Within PBEsol+DMFT, the Fe-Pd-Ni compound FePd3Ni4 (No. 139) is found to have a largest lasting moment of a d shell in the paramagnet of 2.773 μB and a largest instantaneous moment of a d shell of 2.923 μB. Within r2SCAN, the magnesium cadmium mercury sulfide MgCd2Hg2S5 (No. 160) is found to have a mean electron effective mass of 0.11 m_e. Within r2SCAN, Mg2Mn3S2Te3 (R3m) is found to have a density of 3.872 g/cm³, a mean distance to the nearest neighbour of 2.563 Å, a lattice constant a of 4.302 Å, a lattice constant c of 53.01 Å and a mean distance from the Mn site to its 4 nearest neighbours of 2.626 Å. Within PBEsol, Cu2CaGeTe4 (No. 39) is found to have a volume of 27.8 Å³/atom. the In-Au-Sn compound In2Au2Sn (No. 156) was studied in PBEsol (remark: doubtful), where its density of states within about 0.2 eV of the Fermi level equals 0.439 states/eV per atom. Within LDA, C4S6 (No. 14) is found to have a computed band gap of 1.39 eV. the Ru-Al compound RuAl2 (No. 139) (under uniaxial strain of +1% in the [001] direction, other dimensions fixed) was studied in PBEsol, where its computed band gap equals 0.00 eV. Experimentally, unstrained RuAl2 (Fddd) has a band gap of 0.3 eV (polycrystal, 95% dense, Arrhenius fit of resistivity above 500 K). NaLiZnO2 (P3m1) (-1.2% uniaxial strain along [0001]) was studied in HSE06, where its mean electron effective mass equals 0.32 m_e.